Calculated properties

According to r2SCAN-L, LuOCl (C2/m) has a calculated band-gap energy of 4.67 eV.

At the TM level, Cu₄MnTe₄ (copper manganese telluride) (I-42m) shows a density of electronic states g(E) within roughly 0.4 eV on either side of the Fermi level of 0.469 states/eV per atom, a spin polarization around the Fermi energy of 29.11 % and a maximum atom-resolved spin moment of 3.757 μB.

At the r²SCAN level, In substituting for Zn (site 2 of 2) in HgZn2Te3 (Cc) (1 in 12) shows a substitution energy E_sub of 1.12 eV.

According to rev-vdW-DF2, Au substituting for Ga in HfCuGaAl (Pmmm) (1 in 8) (remark: doubtful: it includes the strain energy of another functional's geometry) has a substitution energy E_sub of 0.13 eV.

At the HSE level, the (100) surface of LaCuCoP₂ (lanthanum copper cobalt phosphide) (I-4m2) (7.9-Å-thick slab) shows a calculated band-gap energy of 0.00 eV.

At the GGA-PBEsol level, Ti₃VO₈ (titanium vanadium oxide) (Immm) shows a density of electronic states g(E) within roughly 0.4 eV on either side of the Fermi level of 0.307 states/eV per atom, a spin polarization around the Fermi energy of 79.06 % and a maximum atom-resolved spin moment of 0.715 μB.

According to vdW-DF3-opt1, ZrS (zirconium sulfide) (P4/nmm) has a density of electronic states g(E) within roughly 0.4 eV on either side of the Fermi level of 0.609 states/eV per atom.

According to r2SCAN+rVV10, intermetallic La₃FeAu(010) surface (C2/m) (7.7-Å-thick slab) has a density of electronic states g(E) within roughly 0.2 eV on either side of the Fermi level of 0.991 states/eV per atom, a spin polarization around the Fermi energy of -10.64 % and a maximum atom-resolved spin moment of 1.712 μB.

At the HSE level, Al₃BNP₃(010) surface (Cm) (7.0-Å-thick slab) shows a CBM depth below vacuum of 3.95 eV.

According to rVV10, the v_S[0] defect (site 1 of 6) in HfZrPtS₆ (hafnium zirconium platinum sulfide) (P3m1) (calculated in a cell of 36 atoms) (remark: doubtful: the moment doesn't fit the electron count, so bands are partly filled on this k-mesh) has a calculated widest gap in the density of states around EF of 0.204 eV and a calculated gap between the highest occupied and lowest unoccupied levels of 0.000 eV.

At the HSE level, SrFe₂P₄ (strontium iron phosphide) (I4/mmm) shows a density of electronic states g(E) within roughly 0.4 eV on either side of the Fermi level of 0.390 states/eV per atom.

At the optB88-vdW level, La₂Pt₃AgGe₄ (lanthanum platinum silver germanide) (C222) shows a density of electronic states g(E) within roughly 0.4 eV on either side of the Fermi level of 0.455 states/eV per atom.

At the GGA-PBEsol level, AgAsNa₂S₄ (I-4) shows a calculated minimum vertical band gap of 1.209 eV.

At the r2SCAN+D4 level, FrCuO (francium copper oxide) (Cmcm) shows a formation energy from the elements of -1.02 eV atom⁻¹.

According to GGA-PBEsol, Ca₂NiWO₆ (calcium nickel tungsten oxide) (P2₁/c) has an atomic volume of 11.2 Å^3/atom. Measurements on it find a volume of 11.50 Å³/atom (diffraction).

According to r2SCAN+SOC, the Zr_Ca defect in intermetallic CaLa₅ (P4/mmm) (site fraction 1/4) has a density of electronic states g(E) within roughly 0.4 eV on either side of the Fermi level of 1.424 states/eV per atom.

At the rev-vdW-DF2 level, a neutral Zn vacancy (4-fold site) in Sr2Ag4Zn3In (P-4m2) (30-atom cell, from the pure elements) (remark: doubtful: it includes the strain energy of another functional's geometry) shows a defect formation enthalpy ΔHf of 0.78 eV.

According to GGA-PBEsol, BiSTe(010) surface (C2/m) (4.3-Å-thick slab) has a calculated band-gap energy of 0.37 eV.

According to SCAN+rVV10, the Cu_Fe defect in intermetallic FeAl₂ (P4/mmm) (site fraction 1/8) (remark: doubtful: it includes the strain energy of another functional's geometry) has a substitution energy E_sub of 0.80 eV.

According to r²SCAN, the H_O defect (next to 1 Ru) in layered perovskite O₄RuSr₂ (site fraction 1/20) has a substitution energy E_sub of 3.16 eV.

At the HISS level, trigonal F₆Li₂Zr shows a calculated minimum vertical band gap of 10.30 eV.

At the BEEF-vdW level, Cu₂LiSbSe₄ (I-42m) shows a calculated widest gap in the density of states around EF of 0.770 eV and a calculated gap between the highest occupied and lowest unoccupied levels of 0.000 eV.

According to r²SCAN, the Fe_Co defect (next to 6 Co, 3 Cu and 5 Ti) in intermetallic Ti₃Co₄Cu (R-3m) (site fraction 1/16) has a unit-cell parameter a of 4.093 Å, a c-axis lattice parameter of 20.10 Å, a doped-site bond distance d_avg, averaged over the 14 nearest neighbours of 2.676 Å and a relative change in volume per atom of -0.050 %.

According to GGA-PBEsol, the P_Sn defect in stannite-type Cu₂Se₄SnZn (site fraction 1/4) has a calculated gap between the highest occupied and lowest unoccupied levels of 0.000 eV.